corundum-type Mg₄O₉Ta₂, r2SCAN-optimized structure by DD-RSH-CAM with spin-orbit coupling → calculated VBM–CBM gap 7.63 eV
CrO₄Pb (space group P2₁/c, no. 14), r2SCAN-optimized structure by DD-r2SCANH with spin-orbit coupling → calculated VBM–CBM gap 3.35 eV [measured: band gap = 2.3 eV (monazite, monoclinic P21/n, optical absorption)]
trigonal Te by RPBE (remark: it relaxed far from the starting structure) → calculated VBM–CBM gap 1.52 eV [measured: band gap = 0.33 eV (0 K)]
B-type O₃Sm₂ by HSEsol (remark: 4f levels left out) → calculated VBM–CBM gap 5.24 eV [measured: O3Sm2 (B-form, C2/m): optical gap = 5.04 eV (film, 298 K, UV absorption edge)]
gamma-Ge3N4 (space group Fd-3m), on the r2SCAN structure by DD-RSH-CAM with spin-orbit coupling → calculated VBM–CBM gap 3.81 eV
CaZnOS (space group P63mc) by LDA → calculated VBM–CBM gap 2.84 eV [measured: band gap = 3.7 eV (experimental value quoted from Sambrook et al. 2007)]
rock-salt PbS, using the r2SCAN-rVV10 relaxed structure by HSE → calculated VBM–CBM gap 0.80 eV [measured: band gap = 0.41 eV (powder, diffuse reflectance)]
hexagonal Br₃La, using the r2SCAN-rVV10 relaxed structure by DD-r2SCANH with spin-orbit coupling → calculated VBM–CBM gap 5.37 eV [measured: band gap = 5.9 eV]
orthorhombic CaO₆Ta₂ by HSE06, corrected for spin-orbit coupling → calculated VBM–CBM gap 5.09 eV [measured: CaO6Ta2 (phase not stated): band gap = 4.0 eV]
LiAl(PO4)(OH) (space group P-1) by HSE06+D3 → calculated VBM–CBM gap 8.15 eV
T′-CuNd₂O₄ by optB86b-vdW (remark: 4f levels left out) → calculated VBM–CBM gap 0.00 eV
BaTi4O9 (space group Pmmn) by HSEsol → calculated VBM–CBM gap 4.51 eV [measured: band gap = 3.7 eV]
Cu₆La₄MnS₁₀ (space group P1̄, no. 2) by vdW-DF2 → calculated VBM–CBM gap 0.97 eV
S₁₁Ta₂Tl₄ (space group P1̄, no. 2), using the r2SCAN-rVV10 relaxed structure by GLLB-SC → calculated VBM–CBM gap 2.35 eV
BaCu₂GeS₄ (space group P3₁21, no. 152) by r²SCAN → calculated VBM–CBM gap 1.46 eV [measured: band gap = 2.47 eV (powder)]
AsCu₄KS₄ (space group P2₁, no. 4), r2SCAN-optimized structure by DD-RSH-CAM with spin-orbit coupling → calculated VBM–CBM gap 2.78 eV
Co3O4 (space group Fd-3m) by GGA-PBEsol → calculated VBM–CBM gap 0.20 eV
rock-salt LiBr (space group Fm-3m), on the r2SCAN structure by HSE → calculated VBM–CBM gap 6.21 eV [measured: band gap = 7.6 eV (rock salt, mostly low-temperature values)]
gamma-N₄Sn₃ by HSE06, corrected for spin-orbit coupling → calculated VBM–CBM gap 1.77 eV [measured: band gap = 1.6 eV (γ, spinel, direct, approximate)]
InKO₆Te₂ (space group Pnma, no. 62), r2SCAN-optimized structure by G₀W₀@r2SCAN → calculated VBM–CBM gap 5.03 eV
ZnAs (space group Pbca), on the r2SCAN structure by DD-r2SCANH with spin-orbit coupling → calculated VBM–CBM gap 0.87 eV [measured: band gap = 0.9 eV (diffuse reflectance)]
ordered In₀.₅Al₀.₅P (space group I4̄2d, no. 122), r2SCAN-optimized structure by G₀W₀@PBE → calculated VBM–CBM gap 2.41 eV [measured: In0.5Al0.5P (alloy, F-43m): smallest direct gap = 2.69 eV (film, 5 K)]
PdTe₂ (space group P3̄m1, no. 164) by vdW-DF2 → calculated VBM–CBM gap 0.00 eV [measured: band gap = 0 eV (a metal, no gap)]
monoclinic TlGaSe2 (space group C2/c) by r2SCAN-L → calculated VBM–CBM gap 1.70 eV [measured: band gap = 1.95 eV (monoclinic, indirect)]